Computed values

According to hybrid DFT (HSE06), the monoclinic As₂SbSe₆(010) surface (space group C2/c, #15) (10.4 Å thick) has a WF of 5.6 eV.
At the DFT-LDA level, TaAl6 (space group I4/mmm) shows a N(E) within ~0.2 eV of E_F of 0.366 states/eV per atom.
According to hybrid DFT (HSE06), the (11-20) surface of CoCu (space group R-3m) (3.7 Å film) (remark: doubtful) has a DOS spin polarization near E_F of -8.39 %.
According to WC, the (100) surface of CrFe5Ni6 (space group C2/m) (6.1 Å film) (remark: doubtful) has a N(E) within ~0.2 eV of E_F of 0.942 states/eV per atom, a DOS spin polarization near E_F of -48.53 % and a maximum atom-resolved spin moment of 2.787 μ_B.
At the DFT (r2SCAN) level, the rhombohedral Co₄Cu(0001) surface (space group R3̄m, #166) (10.1 Å thick) shows a WF of 5.1 eV.
At the hybrid DFT (HSE06) level, the orthorhombic Al₂CoHf(001) surface (space group Cmcm, #63) (9.9 Å thick) shows a theoretical E_gap of 0.0 eV.
At the hybrid DFT (HSE06) level, the orthorhombic Al₂GaLaPd(100) surface (space group Imm2, #44) (8.6 Å thick) (remark: doubtful: it includes the strain energy of another functional's geometry) shows a specific surface energy of 1.3 J/m².
At the DFT (PBEsol) level, a film with its surfaces parallel to the (112̄0) planes of InNTi₂ (thickness t ≈ 9 Å (ordered-cell indices), Sc substitution at the outermost In sites) shows a N(E) within ~0.2 eV of E_F of 0.898 states/eV per atom, a DOS spin polarization near E_F of 2.70 % and a maximum atom-resolved spin moment of 0.549 μ_B.
According to mTASK, a tantalum-on-zinc substitution (Ta_Zn) in ilmenite-type zinc metagermanate (space group R3̄, #148) (12.5% Ta doping) has a theoretical widest band gap in the vicinity of the Fermi level of 2.091 eV and a theoretical HOMO-LUMO energy gap ΔE_HL of 0.000 eV.
According to hybrid DFT (HSE06), orthorhombic GaN₈Sc₅Y₂ (space group C222, #21) has a theoretical widest band gap in the vicinity of the Fermi level of 1.366 eV and a theoretical HOMO-LUMO energy gap ΔE_HL of 1.366 eV.
At the DFT-LDA level, a neutral Cu vacancy in InCuGa2O4 (space group C2/m) (32-atom cell) shows a N(E) within ~0.4 eV of E_F of 0.126 states/eV per atom.
According to SevenNet-l3i5 (machine-learned potential), Ti6Al2C (space group Fm-3m) has a polycrystalline Poisson's ratio ν (Hill average) of 0.380, a longitudinal sound velocity v_l (polycrystalline) of 6.238 km s⁻¹, an aggregate shear-wave velocity V_S of 2.745 km s⁻¹ and a Debye temperature (elastic) of 368.3 K.
According to MS0, the cubic yttrium hypocarbide(001) surface (space group Fd3̄m, #227) (12.8 Å thick) has a WF of 2.8 eV. Experimentally, Y2C (R-3m) has a work function of 2.9 eV (polycrystal, photoelectron spectroscopy).
At the v2-sregTM level, the monoclinic Ga₇Zr₃(100) surface (space group C2/m, #12) (15.0 Å thick) shows a N(E) within ~0.2 eV of E_F of 0.406 states/eV per atom.
At the DFT (PBEsol) level, the (110) surface of Ni3InAl2 (space group P4/mmm) (8.3 Å film) shows a N(E) within ~0.2 eV of E_F of 0.491 states/eV per atom.
At the DFT (r2SCAN) level, the (11-20) surface of CsReF6 (space group R-3) (8.0 Å film) shows a theoretical E_gap of 0.6 eV.
According to HISS, a silicon-on-nitrogen substitution (Si_N) (site 1 of 4) in monoclinic Al₃InN₄ (space group P2₁, #4) (1 out of 16) has a theoretical HOMO-LUMO energy gap ΔE_HL of 1.550 eV, a M_tot per cell of 1 μ_B and a maximum atom-resolved spin moment of 0.295 μ_B.
At the DFT (PBEsol) level, monoclinic Al₃NbRu₆Ti₂ (space group C2/m, #12) shows a N(E) within ~0.4 eV of E_F of 0.687 states/eV per atom.
According to rSCAN, Ta substituting for Ba in trigonal BaSi2 (space group P-3m1) (16.7% Ta) has a N(E) within ~0.4 eV of E_F of 0.413 states/eV per atom.
According to DFT (PBEsol), the orthorhombic Ag₄Zn₃Zr₂(001) surface (space group Fmmm, #69) (13.4 Å thick) has a specific surface energy of 1.4 J/m².
According to PET-OMat-S (machine-learned potential), tetragonal C₅TiZr₄ (space group I4/mmm, #139) (remark: without LO-TO splitting) has a highest optical phonon frequency at Γ of 689 1/cm.
According to DFT (r2SCAN), the monoclinic FeNiPt(100) surface (space group C2, #5) (8.5 Å thick) has a specific surface energy of 2.0 J/m².
According to HSE12, a film with its surfaces parallel to the (001) planes of zinc tungsten oxide (approximately 8 Å in thickness, {101}-oriented with respect to the parent tetragonal axes) has a theoretical E_gap of 3.9 eV.
According to hybrid DFT (HSE06), the (110) surface of Sr4Mg3Zn2 (space group C2/m) (17.0 Å film) has a WF of 2.6 eV.